DFT results

Crystal  Space group  System  Method  Remark  Result  measured
MgB₄  Pnma, orthorhombic  -  MS2  -  volume 8.8 Å³/atom  volume = 9.04 Å³/atom (diffraction)
KNb₃O₈  Cmcm, orthorhombic  -  revPBE  -  volume 16.2 Å³/atom  volume = 14.91 Å³/atom (diffraction)
rutile GeO₂  P4₂/mnm, tetragonal  -  r²SCAN+D3  -  formation energy -1.87 eV/atom  formation enthalpy = -138.7 kcal/mol (tetragonal, 298 K)
YTe3  Cmcm  -  revTPSS  -  volume 29.7 Å³/atom  -
zinc-blende CuCl  F4̄3m, cubic  r²SCAN-relaxed geometry  r²SCAN with independent particles and HSE06's gap, at long wavelengths  -  refractive index 2.00; birefringence 0.000  refractive index = 1.97 (typical value)
Ta₅Ge₃  I4/mcm, tetragonal  -  DFT (PBE)  -  formation energy -0.36 eV/atom  -
rock-salt CaS  -  -  PBE+D3  -  electronic permittivity 5.08  -
RbSb  P2₁2₁2₁, orthorhombic  -  PBE+D3  -  formation energy -0.41 eV/atom  formation enthalpy = -100 kJ/mol (298.15 K, National Bureau of Standards selected value)
Tl₃VS₄  I4̄3m, cubic  -  BEEF-vdW  -  calculated least direct gap 2.00 eV  band gap = 1.76 eV (cubic, photoconductivity)
L12 YPd3  Pm-3m  -  PBE+D3  -  volume 16.9 Å³/atom  volume = 16.83 Å³/atom (diffraction)
CaMn₂O₄ marokite  -  -  HSE06+D3  -  calculated band gap 3.75 eV  -
CuFeS2  I-42d  -  PBE+U  the same as without the splitting, since it is a metal in PBE+U  highest phonon at Γ with LO-TO splitting 317 cm⁻¹  -
rhombohedral B₄C  R3̄m, rhombohedral  -  r²SCAN0  -  static dielectric constant 8.0  static permittivity = 10 (rhombohedral)
cubic perovskite SrTiO₃  -  -  r²SCAN0  -  formation energy -3.51 eV/atom  formation enthalpy = -1672.4 kJ/mol (298 K)
Na₂CdGe₂Se₆  Cc, monoclinic  using the r2SCAN-rVV10 relaxed structure  DD-RSH-CAM with spin-orbit coupling  -  calculated band gap 3.06 eV  -
La3Si2  P4/mbm  -  DFT-LDA  -  formation energy -0.64 eV/atom  -
skutterudite EuRu₄Sb₁₂  -  -  DFT (PBEsol)  -  magnetic moment 0.38 μB/atom  saturation moment per atom = 0.3647 μB (polycrystal, 2.1 K, magnetisation)
MAX-phase Ti₂GeC  -  -  r²SCAN0  -  volume 13.0 Å³/atom  -
Bi12GeO20  I23  -  vdW-DF2  -  bulk modulus 49 GPa  bulk modulus = 63 GPa (powder, synchrotron X-ray diffraction under pressure)
hashemite (BaCrO₄)  -  -  vdW-DF-cx  -  elastic constant C33 104 GPa; elastic constant C44 1.2 GPa; elastic constant C66 17.9 GPa  -
fluorite ThO₂  -  -  r2SCAN meta-GGA  -  elastic constant C33 372 GPa; elastic constant C44 75.9 GPa; elastic constant C66 75.9 GPa  C44 = 79 GPa (fluorite, single crystal, 298 K)
ZrSeS  P3m1  -  DFT (PBE)  -  calculated least direct gap 1.26 eV  -
MnSn2  I4/mcm  -  r²SCAN+D3  -  formation energy -0.03 eV/atom  formation enthalpy = -27.4 kJ/mol (tetragonal, 298 K)
CsOH  Cmc2₁, orthorhombic  -  DFT (PBE)  -  lattice constant b 11.758 Å; lattice constant c 4.551 Å  -
KTaO₃  Pm3̄m, cubic  -  DFT (PBE)  the highest polar mode's  TO phonon at Γ 503 cm⁻¹  -
Ba2YGaTe5  Cmc21  -  PBE0  -  calculated least direct gap 1.78 eV  band gap = 1.08 eV (powder, diffuse reflectance)
alpha-CsCl  Pm3̄m, cubic  -  optB86b-vdW  -  bulk modulus 20 GPa  bulk modulus = 17.4 GPa (shock wave)
YbCd₆  I23, cubic  -  r2SCAN meta-GGA  -  lattice constant a 15.596 Å  a = 15.638 Å (diffraction)
ErBiW₂O₉  Pnma, orthorhombic  -  PBE0  -  volume 13.6 Å³/atom  volume = 13.79 Å³/atom (293 K, diffraction)
RbPSe6  Pca21  -  DFT-LDA  -  formation energy -0.33 eV/atom  -
rock-salt AgBr  -  -  PET-MAD (a learned potential that was trained on r²SCAN), at its own relaxed structure and not DFT's  -  formation energy -0.45 eV/atom  formation enthalpy = -100.37 kJ/mol (298 K)
1T-PdTe₂  -  -  r²SCAN+D3  -  calculated band gap 0.00 eV  band gap = 0 eV (C6, a metal, no gap)